SevenNet-l3i5 (machine-learned potential) gives wurtzite-derived magnesium germanium nitride (uniaxial [001] strain of -0.75%) an energy relative to the unstrained cell of 0.491 meV/atom and a uniaxial stress, positive in tension of -1.726 GPa.
PBE+D3(BJ) gives wurtzite gallium(III) nitride (uniaxial [0001] strain of -1.5%) a lowest optical phonon at the zone centre (negative if imaginary) of 137.6 cm⁻¹, a mean electronic relative permittivity of 5.799 and a long-wavelength refractive index (mean over directions) of 2.408. Experiment gives unstrained GaN (wurtzite, P63mc) an electronic permittivity of 5.4 and a refractive index of 2.3 (at 1550 nm).
WC predicts that RbInS2 (space group I4/mcm) has a hole mass (harmonic mean over directions) of 0.726 m_e.
HSEsol gives Sc3TiO6 (space group P-62m) (on the lattice of Y3TiO6) a largest spin moment on one atom of 0.506 μB.
GGA-PBEsol gives N-phase sodium niobium oxide ((0001)-plane biaxial strain: +0.8%) a lattice constant a of 5.527 Å, a lattice constant c of 13.63 Å, a density of 4.529 g/cm³, a mean distance to the nearest neighbour of 2.003 Å, a shortest distance from Na to its first shell of neighbours of 2.441 Å and a longest distance from Na to its first shell of neighbours of 2.550 Å. As measured, unstrained NaNbO3 (R3c) has a = 5.481, c = 13.685 Å (12 K, neutron powder diffraction). As measured, unstrained NaNbO3 (perovskite type) has a density of 4.556 g/cm³ (X-ray cell volume).
GGA-PBEsol gives PdPt3GeSi3 (space group Pm, No. 6) ((100)-plane biaxial strain: +3%) a volume of 15.6 Å³ per atom.
GGA-PBE gives Sr6SiGeO2 (space group Imm2, No. 44) a volume of 26.2 Å³ per atom.
DFT-LDA predicts that WMo3N4 (space group P-6m2) has a volume of 9.7 Å³ per atom.
PET-OMat-S (machine-learned potential) gives SnGe5N8 (space group Pm, No. 6) a shear modulus (Hill average) of 68.56 GPa, a Young's modulus (Hill average) of 177.6 GPa, a Poisson's ratio (Hill average) of 0.295, a Vickers hardness (empirical estimate) of 10.35 GPa, a longitudinal speed of sound in a polycrystal of 6.699 km/s and a transverse speed of sound in a polycrystal of 3.611 km/s.
RPBE predicts that VHfCN (space group P4/mmm) (remark: doubtful) has a largest spin moment on one atom of 1.205 μB.
DFT-LDA gives HgCdSTe (space group Pmm2, No. 25) a shear modulus (Hill average) of 14.38 GPa, a Young's modulus (Hill average) of 39.62 GPa, a Poisson's ratio (Hill average) of 0.377, a longitudinal speed of sound in a polycrystal of 3.280 km/s, a transverse speed of sound in a polycrystal of 1.455 km/s and an elastic Debye temperature of 159.3 K.
PBE+U predicts that MnCoBO4 (space group P21/c, No. 14) has a volume of 10.1 Å³ per atom.